{"formula": "monoclinic K4CuO4", "sg": "Cm", "xc": "r2SCAN", "calculated band gap [eV]": 0.53}
{"formula": "tetragonal MnRhPtZn", "sg": "P4mm", "xc": "r2SCAN", "calculated band gap [eV]": 0.00}
{"formula": "LiVI3", "sg": "R3c", "xc": "r2SCAN+U+rVV10", "calculated band gap [eV]": 2.26}
{"formula": "cubic Ba2BiTaO6", "sg": "Fm-3m", "xc": "r2SCANh", "calculated band gap [eV]": 3.66, "experimental value": "Ba2BiTaO6 (R-3): band gap 3.2 eV (film, 40 nm, optical absorption)"}
{"formula": "orthorhombic Ta3O7F", "sg": "Cmmm", "xc": "DD-r2SCANH with spin-orbit coupling", "calculated band gap [eV]": 3.67}
{"formula": "Cu2B3PS4", "sg": "P1", "xc": "PBE", "calculated band gap [eV]": 1.60}
{"formula": "FeO2", "sg": "I-42d", "xc": "HSE06", "calculated band gap [eV]": 1.02}
{"formula": "orthorhombic K2Pt3Se4", "sg": "Fmmm", "xc": "HSE06", "calculated band gap [eV]": 1.74}